DFT results

cubic InCr3 (Pm-3n, cubic) / BEEF-vdW / lowest q = 0 optical phonon frequency ν_opt (minus sign if imaginary): 65.75 cm⁻¹
tetragonal Pb5Cu (P4/mmm, tetragonal) / optB88-vdW / calculated band gap: 0.00 eV
monoclinic ordered Cu2CdSn0.5Si0.5SSe3 (Cm, monoclinic) / r²SCAN0 / calculated band gap: 2.12 eV
Sn5GeC4 (Cm) / DFT-PBEsol / average volume per atom: 17.6 Å3/atom
orthorhombic GaSc2Y3N6 (Pmm2, orthorhombic), on the lattice of Y3Sc2InN6 / DFT-HSE06 / calculated band gap: 1.42 eV
downeyite (SeO2), at 3 GPa / HSE06+D3(BJ) / absorption edge at α = 10 μm⁻¹: 5.359 eV / R(589 nm): 12.27 % / real refractive index (589 nm): 2.078 / Im(ñ) at 589 nm: 0.000 / real refractive index (193 nm): 2.924 / Im(ñ) at 193 nm: 1.135; vs experiment: SeO2 (P42/mbc) at ambient pressure: refractive index 1.76 (at 589 nm)
hexagonal ordered Cs2Rb0.5K0.5P (P-6m2, hexagonal) / DFT (LDA) / average volume per atom: 37.3 Å3/atom
cubic HgEu (Pm-3m, cubic), started as CsCl type / DFT-PBEsol / unit-cell edge length a: 3.797 angstrom / theoretical density: 10.69 g/cm³ / mean nearest-neighbour (NN) spacing: 3.288 angstrom / shortest Hg–X distance (X any atom): 3.288 angstrom; vs experiment: a = 3.88 Å (CsCl type, 298 K)
monoclinic Hg2PdCs2Cl8 (C2/m, monoclinic), on the lattice of Rb2PdHg2Cl8 / DFT-r2SCAN (remark: doubtful) / electron effective mass m*: 2.08 m0
hexagonal AlZr4SiC2 (P-6m2, hexagonal) / r²SCAN-L / D(E) averaged from about 0.2 eV below to about 0.2 eV above E_F: 0.402 states/eV per atom
monoclinic Cd2AgCu3Si2Se4Te4 (C2, monoclinic) / DFT-PBEsol / average volume per atom: 25.3 Å3/atom
Y4Au4SiGe3 (Cm), -2.4% biaxial strain in the (010) plane / HISS / D(E) averaged from about 0.4 eV below to about 0.4 eV above E_F: 0.251 states/eV per atom
FePdMn2N (P4/mmm) / TM (remark: doubtful) / ΔE_f: -0.23 eV atom⁻¹
Sc3Sn (Pm-3m) / GW (G₀W₀@PBEsol) / calculated band gap: 0.00 eV
cubic Co2Sc (Fd-3m, cubic) / DFT-PBEsol / average volume per atom: 13.0 Å3/atom; vs experiment: volume 13.63 Å³/atom (diffraction)
cubic Co2VSi (Fm-3m, cubic) / HSE12s / average volume per atom: 11.4 Å3/atom
ordered NbS1.5Te0.5, free-standing 2D crystal / DFT (LDA) (remark: doubtful) / WF: 5.93 eV
cubic Li9NTe3 (Pm-3m, cubic) / LAK / electron effective mass m*: 0.34 m0
Cu4CdHgBr8 (Amm2) / DFT-r2SCAN / ΔE_f: -0.63 eV atom⁻¹
A15 IrNb3, -0.5% uniaxial strain along [111] / DFT-r2SCAN / calculated band gap: 0.00 eV; vs experiment: unstrained IrNb3 (Pm-3n): band gap 0 eV (a metal, no gap)
orthorhombic Ni4Pt4CoFe3 (Pmm2, orthorhombic) / EAM (force field) (remark: without LO-TO splitting) / highest-frequency Γ mode without LO–TO splitting: 270 cm⁻¹
orthorhombic Sn8AgNi (C222, orthorhombic) / DFT-PBEsol / average volume per atom: 23.6 Å3/atom
monoclinic Cd3Ag2Au4 (C2/m, monoclinic), -2.4% biaxial strain in the (010) plane, other dimensions held / DFT-r2SCAN / calculated band gap: 0.00 eV
orthorhombic Al5NiPtBa (Imm2, orthorhombic) / DFT-PBEsol / ΔE_f: -0.64 eV atom⁻¹
Al2SnTe (I-42d), on the lattice of Al2SnSe / LAK / calculated band gap: 1.43 eV
MoRh6Sn (P4/mmm), +2% biaxial strain in the (001) plane / DFT-r2SCAN / D(E) averaged from about 0.2 eV below to about 0.2 eV above E_F: 0.628 states/eV per atom / total energy per atom referenced to zero strain: 13.22 meV/atom / average in-plane stress (σ_xx + σ_yy)/2 (tensile > 0): 7.125 GPa
cubic W2TiTa (Pm-3m, cubic) / EAM (force field) / shear sound speed (polycrystalline): 2.597 km/s / elastic-constant Debye temperature T_D: 337.9 K
rhombohedral Sc4HgAs4Se (R3m, rhombohedral) / mBEEF (remark: doubtful) / electron effective mass m*: 0.38 m0
antiperovskite Co4N, +1.5% biaxial strain in the (001) plane / DFT-r2SCAN / D(E) averaged from about 0.2 eV below to about 0.2 eV above E_F: 0.977 states/eV per atom / spin polarization near the Fermi level: -80.09 % / largest local magnetic moment (spin contribution): 2.096 Bohr magnetons / total energy per atom referenced to zero strain: 6.088 meV/atom / average in-plane stress (σ_xx + σ_yy)/2 (tensile > 0): 6.428 GPa; vs experiment: Co4N (Pm-3m): ordered moment 1.48 μB (film, for Co, 300 K, XMCD)
monoclinic ZnN6 (C2, monoclinic), at 6 GPa / DFT-HSE06 / calculated minimum direct band gap: 3.956 eV / median energy of optical transitions: 7.101 eV
tetragonal CoNi3Mn (I4mm, tetragonal) / DFT-PBEsol / D(E) averaged from about 0.2 eV below to about 0.2 eV above E_F: 1.308 states/eV per atom / spin polarization near the Fermi level: -47.78 % / largest local magnetic moment (spin contribution): 3.193 Bohr magnetons
orthorhombic CuHSe (Ama2, orthorhombic) / DFT-HSE06 / calculated minimum direct band gap: 1.633 eV / median energy of optical transitions: 5.493 eV